Calculated properties

vdW-DF-C09 gives CaMoF6 in Fm-3m a formation energy of -3.1 eV/atom.

Measurements on BaTiO3 (P4mm) find a formation enthalpy of -1660 kJ/mol (298 K, Barin's thermochemical tables). DFT (PBEsol) predicts that BaTiO₃ (barium titanate) in I4/m has a formation energy of -3.0 eV/atom.

PBE0 predicts that SrPbW2Se8 in I-4 has a calculated lowest direct bandgap of 2.066 eV.

MACE-MPA-0 (machine-learned potential) predicts that ordered Al₀.₅Ga₀.₅ in R3̄m has a cell volume per atom of 17 Å³/atom.

DFT (PBEsol) gives Ru₂Rh₄CoCu in C222 a theoretical density of 11.88 g/cm3, a nearest-neighbor distance averaged over all atoms of 2.608 Å, a cell parameter a of 5.234 Å, a cell parameter along the b axis of 7.510 Å, a cell length c of 5.238 Å and an average distance from the Rh site to its 12 nearest neighbors of 2.630 Å.

DFT (r2SCAN) gives Sr₂Si₃ in Cmcm (+2.4% biaxial strain parallel to (001), zero out-of-plane strain) a N(E) within ~0.2 eV of E_F of 0.445 states/eV per atom, a strain energy E_s of 10.29 meV atom⁻¹ and a mean in-plane stress σ_∥ (positive = tensile) of 2.667 GPa.

Experiment gives unstrained ZnS (2H, P63mc) a band gap of 3.91 eV (2 K, gap at Gamma). PBEsol+D3(BJ) gives wurtzite zinc sulfide in P6₃mc (under +3.6% shear between [11̄00] and [112̄0]) a calculated VBM–CBM gap of 1.9 eV.

DFT (PBEsol) predicts that ordered Mg₀.₈Hg₀.₂Se in R3̄m has a median ħω of optical transitions of 4.619 eV.

PBEsol+SOC gives Fe₂Pd in P3̄m1 (same cell size and shape as Fe₂Ni) a net magnetic moment μ of 1.9 μB/atom.

DFT (r2SCAN) predicts that CaFePtSi2 in I-4m2 has a cell volume per atom of 16 Å³/atom.

DFT (LDA) gives CuIn₃ in Pm3̄m (remark: doubtful: it includes the strain energy of another functional's geometry) a formation energy of 0.2 eV/atom.

DFT (r2SCAN) predicts that Ru₅Pt₃ in C2/m (same cell size and shape as Fe₅Pt₃) has a N(E) within ~0.2 eV of E_F of 0.976 states/eV per atom.

SevenNet-l3i5 (machine-learned potential) predicts that TaAg₅ in P4/mmm (remark: without LO-TO splitting) has a maximum zone-center phonon frequency (no LO-TO splitting) of 183 1/cm.

AK13 predicts that CrGaB₂O₆ in R3̄ has a largest on-site spin moment of 2.956 μ_B.

DFT (r2SCAN) predicts that Sc₄SbS₂ in Cmcm ((001) in-plane biaxial strain of -3%) has a calculated VBM–CBM gap of 0.0 eV.

In the lab, Kr (solid) shows a band gap of 11.6 eV (direct). r2SCAN+D3(BJ) predicts that Kr (krypton) in Fm3̄m has a calculated VBM–CBM gap of 8.1 eV.